{"formula": "monoclinic C14H24Ge2", "sg": "C2/m, monoclinic", "xc": "HSE06+D3", "computed band gap E_g [eV]": 5.8}
{"formula": "tetragonal MoCu2Te4", "sg": "I-42m, tetragonal", "xc": "rev-vdW-DF2", "computed band gap E_g [eV]": 0.3}
{"formula": "rhombohedral CrMo2Zr2C5", "sg": "R3m, rhombohedral", "case": "+2% uniaxial strain along [0001]", "xc": "HSE06 hybrid DFT", "computed band gap E_g [eV]": 0.0}
{"formula": "wolframite NbInO4", "xc": "LMBJ", "computed band gap E_g [eV]": 4.4}
{"formula": "TlAgMnSnCl6", "sg": "R3", "xc": "HSE06 hybrid DFT", "computed band gap E_g [eV]": 3.5}
{"formula": "hexagonal GdF3", "sg": "P6_3/mmc, hexagonal", "xc": "HSE06 hybrid DFT", "computed band gap E_g [eV]": 9.3, "experiment": "GdF3 (Pnma): band gap = 11.0 eV (film)"}
{"formula": "orthorhombic Bi2ZnBa2", "sg": "Ibam, orthorhombic", "case": "+2.4% uniaxial strain along [010], other dimensions held", "xc": "HSE06 hybrid DFT", "computed band gap E_g [eV]": 0.6}
{"formula": "tetragonal Sc2CaTe4", "sg": "I422, tetragonal", "xc": "HSE06 hybrid DFT", "computed band gap E_g [eV]": 1.6}
{"formula": "trigonal BeMg5S3Se3", "sg": "P3m1, trigonal", "xc": "SCAN", "computed band gap E_g [eV]": 3.5}
{"formula": "monoclinic AlGa4In3P8", "sg": "Pm, monoclinic", "xc": "HSE06@PBE", "computed band gap E_g [eV]": 1.8}
{"formula": "monoclinic BiYSr2O2Te3", "sg": "Cm, monoclinic", "xc": "mTASK", "computed band gap E_g [eV]": 2.9}
{"formula": "hexagonal WN", "sg": "P6_3mc, hexagonal", "case": "+0.8% biaxial strain in the (0001) plane", "xc": "DFT (PBEsol)", "computed band gap E_g [eV]": 0.0}
{"formula": "C8H22N2O20", "sg": "P-1", "case": "at 1.5 GPa", "xc": "HSE06+D3(BJ)", "remark": "doubtful: the cell's symmetry or starting geometry may have kept it from a lower structure", "computed band gap E_g [eV]": 4.8, "experiment": "C8H22N2O20 (P-1) at ambient pressure: optical gap = 4.01 eV"}
{"formula": "triclinic Zn3MgCdO5", "sg": "P1, triclinic", "case": "+1.2% uniaxial strain along [010]", "xc": "HSE06 hybrid DFT", "computed band gap E_g [eV]": 2.4}
{"formula": "monoclinic Pt2NbHfS8", "sg": "P2/m, monoclinic", "xc": "vdW-DF-C09", "computed band gap E_g [eV]": 0.0}
{"formula": "cubic Hf2SrBaO6", "sg": "Fm-3m, cubic", "xc": "HSE06 hybrid DFT", "computed band gap E_g [eV]": 5.3}